First-principles data

* hexagonal NiRu2 [P-62m, hexagonal]: DFT (PBE) ΔHf 0.11 eV atom⁻¹
* orthorhombic Al6Cu3IrRu4 [Amm2, orthorhombic], biaxially strained by +1% in the (001) plane: DFT (PBEsol) computed E_gap 0.00 eV
* LuYOsAu [F-43m]: DFT (PBE) wavenumber of the lowest-lying optical phonon at the Brillouin zone centre (negative if imaginary) 87.67 1/cm
* delafossite AgInO2 [R-3m]: DFT-LDA atomic volume 14.4 A^3/atom [expt.: volume 14.63 Å³/atom (diffraction)]